Simulation summary

Formula  Space group  Method  a-axis lattice constant [Å]  b [Å]  c-axis length [Å]  ρ_calc [g/cm^3]  avg. NN distance r_NN [Å]  Distance from cobalt to the closest atom in its first coordination shell [Å]  expt.
Li2CoCl4  Cmmm  DFT-PBEsol  7.163  10.05  3.564  2.779  2.437  2.402  a = 7.139, b = 10.19, c = 3.594 Å (low temperature orthorhombic, 3.5 K, neutron powder diffraction, on the paper's own axes)